Computed values

With PBEsol, we obtain for 3C-SiC (F-43m) an atomic volume of 10.4 Å3/atom. Measurements on it find a volume of 10.35 Å³/atom (diffraction).
Calculations on LaIr2 (Fd-3m) with LDA yield an atomic volume of 18.2 Å3/atom. Experiment gives it a volume of 18.92 Å³/atom (diffraction).
With PET-MAD-S 1.6+D3(BJ) (machine-learned potential), we obtain for rock-salt lithium chloride (4 GPa) an atomic volume of 14.8 Å3/atom. Experimentally, LiCl (Fm-3m) at ambient pressure has a volume of 17.00 Å³/atom (diffraction).
Calculations on Li₃Sb (lithium antimonide) (Fm-3m, no. 225) with vdW-DF-cx yield an atomic volume of 17.9 Å3/atom. As measured, it has a volume of 17.64 Å³/atom (diffraction).
With PBEsol, we obtain for zinc-blende aluminum phosphide (+0.8% uniaxial strain parallel to [001]) an atomic volume of 20.5 Å3/atom.
Calculations on MgO₃Zn₂ (I-4m2, no. 119) (+2% isotropic strain within the (100) plane) with PBEsol yield an atomic volume of 12.1 Å3/atom.
With LAK, we obtain for AlB₂N₂P (P3m1, no. 156) an atomic volume of 9.7 Å3/atom.
Calculations on STeZn₂ (P3m1, no. 156) (+3% isotropic strain within the (0001) plane) with PBE yield an atomic volume of 25.7 Å3/atom.